First-principles data

At the GFN1-xTB (tight binding) level, AlB3N4 [#25] (remark: doubtful: it relaxed to a cell whose proportions differ from the given one's by over 8%) shows a calculated energy band gap of 0.6 eV.
At the DFT (LDA) level, VW2N3 [#155] (R32 site ordering, fraction of unlike pairs = 42%) shows a formation energy from the elements of -1.0 eV/atom.
At the MACE-MPA-0+D3(BJ) (machine-learned potential) level, Mo2SSe2Te [#156] ((0001) plane strained biaxially by +1.6%) shows a lowest zone-centre optic mode frequency (negative when imaginary) of 15.31 1/cm.
At the DFT-PBE level, Cr2F5 [C2/c] shows a maximum site-projected spin moment of 3.613 μB. In experiments on Cr2F5 (C2/c), the ordered moment is 3.59 μB (for Cr, 2 K, neutron powder diffraction).
According to DFT-PBEsol, Pt2PdNiSi4 [#6] ((100) plane strained biaxially by -1%) has a density of states N(E) averaged over approximately E_F ± 0.2 eV of 0.267 states/eV per atom, an elastic strain energy of 2.552 meV per atom and a mean in-plane stress (negative in compression) of -2.893 GPa.
At the DFT (r2SCAN) level, rhombohedral Cr2Se3 [R-3] shows a calculated energy band gap of 0.0 eV.
According to MACE-MPA-0 (machine-learned potential), BN [F-43m] (at 4.5 GPa) has a volume of 6 Å^3/atom. Measurements on BN (F-43m) at ambient pressure find a volume of 5.91 Å³/atom (diffraction).
According to DFT (r2SCAN), fluorite-type lutetium dihydride has a density of states N(E) averaged over approximately E_F ± 0.2 eV of 0.182 states/eV per atom and a mean Fermi velocity ⟨v_F⟩ of 7.667 10⁵ m/s.
According to PW91, ScMn2Sb2 [P-3m1] (-2.4% biaxial strain in the (0001) plane) has a net spin moment of 0.0 μB/atom.
According to r2SCAN+D3(BJ), InGa4AlP6 [#146] ((0001) plane strained biaxially by -2%) has a volume of 20 Å^3/atom.
At the DFT-PBEsol level, fcc cobalt shows a B_0 of 237 GPa. In the lab, it shows a bulk modulus of 187 GPa (fcc).
At the r2SCAN+D3(BJ) level, GeS2 (germanium disulfide) [#72] ((001) plane strained biaxially by +1.2%) shows a lattice constant a of 6.010 Å, a b-axis lattice constant of 9.023 Å, a lattice constant c of 5.854 Å, a calculated density of 2.861 g cm⁻³, a mean nearest-neighbor separation of 2.227 Å and a shortest Ge–neighbor distance in the first coordination shell of 2.227 Å. When unstrained GeS2 (orthorhombic, Fdd2) is measured, the density is 2.94 g/cm³ (single crystal).
According to DFT-PBEsol, SnSi2CGe2 [#119] has a volume of 19 Å^3/atom.
According to MACE-MPA-0 (machine-learned potential), Pt2GeSi [#26] has a lowest zone-centre optic mode frequency (negative when imaginary) of 16.62 1/cm.
According to DFT-PBE, Ca2BiTaO6 [#87] (at 5 GPa) has a lattice constant a of 5.748 Å, a lattice constant c of 8.416 Å, a calculated density of 6.760 g cm⁻³, a mean nearest-neighbor separation of 2.108 Å, a shortest O–neighbor distance in the first coordination shell of 1.967 Å and a longest O bond length in the first coordination shell of 1.993 Å.
According to DFT-PBE, Ge3Si3N8 [#174] ((0001) plane strained biaxially by +1.2%) (remark: doubtful) has a direction-averaged hole mass m_h (harmonic mean) of 2.745 m₀.